DFT results

## Hf2ZrC3 (P-3m1)
LDA results
density of states within about 0.2 eV of the Fermi level: 0.148 states/eV per atom

## Cr₂CuK₃O₈ (P3̄m1, trigonal)
HSE06 results
calculated smallest direct gap: 2.178 eV

## Hg₂La (P6/mmm, hexagonal)
PBE results
lowest optical phonon at the zone centre (negative if imaginary): 39.17 cm⁻¹

## ZrTi2Nb2N5 (Imm2)
PET-OMat-S (machine-learned potential) results
remark: without LO-TO splitting
highest zone-center phonon frequency: 556 cm-1

## La2YScO6 (Amm2), at 15 GPa
PBEsol results
remark: doubtful
hole mass (harmonic mean over directions): 1.175 m_e

## Ge₂Ga₂Te₅ (P3̄m1, trigonal)
rev-vdW-DF2 results
volume: 27 Å³/atom

## CuTi (P6₃/mmc, hexagonal)
SevenNet-l3i5 (machine-learned potential) results
elastic constant C11: 105.0 GPa
elastic constant C12: 121.9 GPa
elastic constant C13: 83.52 GPa
elastic constant C33: 160.8 GPa
elastic constant C44: 32.93 GPa

## Ti₂CS₂ (I4/mmm, tetragonal), (001)-plane biaxial strain: +1%
PBE+D3(BJ) results
volume: 17 Å³/atom

## Sc2In3AlN6 (Cm), -3.6% biaxial strain in the (001) plane
PBE results
hole mass (harmonic mean over directions): 0.567 m_e
energy relative to the unstrained cell: 33.36 meV/atom
mean in-plane stress, positive in tension: -12.38 GPa

## ordered SnS₁.₇₅Se₀.₂₅ (Pm, monoclinic), +1.5% strain applied along the [100] axis
SevenNet-l3i5+D3(BJ) (machine-learned potential) results
volume: 24 Å³/atom

## ordered In₀.₂₅Al₀.₇₅N (Cm, monoclinic), +0.5% strain applied along the [001] axis
PBE+D3(BJ) results
energy relative to the unstrained cell: 0.229 meV/atom
uniaxial stress, positive in tension: 1.258 GPa

## Ag3Ge (Pm-3m)
MS2 results
volume: 17 Å³/atom

## calcium metavanadate (C2/m, monoclinic), -0.5% strain applied along the [001] axis
PBEsol results
lattice constant b: 3.634 Å
lattice constant c: 7.124 Å
density: 3.025 g/cm³
mean distance to the nearest neighbour: 1.774 Å
shortest distance from O to its first shell of neighbours: 1.623 Å
longest distance from O to its first shell of neighbours: 1.988 Å
lab value: CaV2O6 (C2/m): a = 10.063, b = 3.674, c = 7.04 Å (powder, synchrotron X-ray diffraction, on the paper's own axes)

## GeSc₂Se₂Te₂, ultrathin sheet
r2SCAN results
density of states within about 0.2 eV of the Fermi level: 0.220 states/eV per atom

## beta-titanium(III) chloride
PBE+D3(BJ) results
largest spin moment on one atom: 0.138 μB

## AlIn₃P₃As (Aem2, orthorhombic), uniaxial ε_[010] = +1%, ε⊥ = 0
PBEsol results
hole mass (harmonic mean over directions): 0.155 m_e
energy relative to the unstrained cell: 0.741 meV/atom
uniaxial stress, positive in tension: 1.195 GPa